Simulation summary

Within PBE+D3(BJ), AlCl3 (space group P321) is found to have a mean electronic dielectric constant ε_∞ of 3.667.
Within r2SCAN, CdTe₃Zn₂ (space group P3m1) ([1-100] axis strained uniaxially by +2%) (remark: doubtful) is found to have a mean electronic dielectric constant ε_∞ of 7.828 and a n_∞ (orientational average) of 2.798.
Within RPBE, cristobalite-type BPO4 (space group I-4) (-1.5% uniaxial strain along [110], other dimensions held) is found to have a mean electronic dielectric constant ε_∞ of 2.595 and a n_∞ (orientational average) of 1.611. When unstrained BPO4 (high-cristobalite type, I-4) is measured, the refractive index is 1.597 (at 589 nm, mean index). When unstrained BPO4 (tetragonal I-4) is measured, the electronic permittivity is 2.7 (single crystal, in the basal plane, 300 K, FTIR reflectivity).
Within LDA, portlandite (CaH₂O₂) (+4.5% equibiaxial strain in (0001)) is found to have a mean electronic dielectric constant ε_∞ of 2.768, a n_∞ (orientational average) of 1.664 and an optical anisotropy Δn (n_e − n_o) of -0.099. Experimentally, unstrained CaH2O2 (P-3m1) has a refractive index of 1.574 (at 589 nm). Experimentally, unstrained CaH2O2 (portlandite, P-3m1) has a size of the birefringence of 0.029 (optically negative).